compound	space group	system	method	remark	top zone-centre optical mode [cm-1]	lab value
SnO (stannous oxide)	Pmn2_1	-2% biaxial strain parallel to (010)	r²SCAN+rVV10	without LO-TO splitting	524	-
HfSnSe4	Imma	-	PBEsol	without LO-TO splitting	220	-
ordered Ga0.5Al0.5As	P-3m1	-	GFN1-xTB (tight binding)	doubtful: it relaxed to a cell whose proportions differ from the given one's by over 8%; without LO-TO splitting	233	-
Co2ZrSi2	I4/mmm	-1.5% uniaxial strain along [110]	PBEsol	without LO-TO splitting	516	-
HfSiO4 (hafnium orthosilicate)	P-4m2	-	PBE	without LO-TO splitting	747	HfSiO4 (I41/amd): highest zone-centre phonon 1018 cm⁻¹ (Raman spectroscopy)
RuNi	P4/mmm	-	PET-OMAD-S (machine-learned potential)	without LO-TO splitting	251	-
Al2NP	P3m1	-	PBEsol	without LO-TO splitting	644	-
B3 aluminium antimonide	-	-	revPBE	without LO-TO splitting	301	highest zone-centre phonon 319 cm⁻¹ (infrared reststrahlen reflectivity)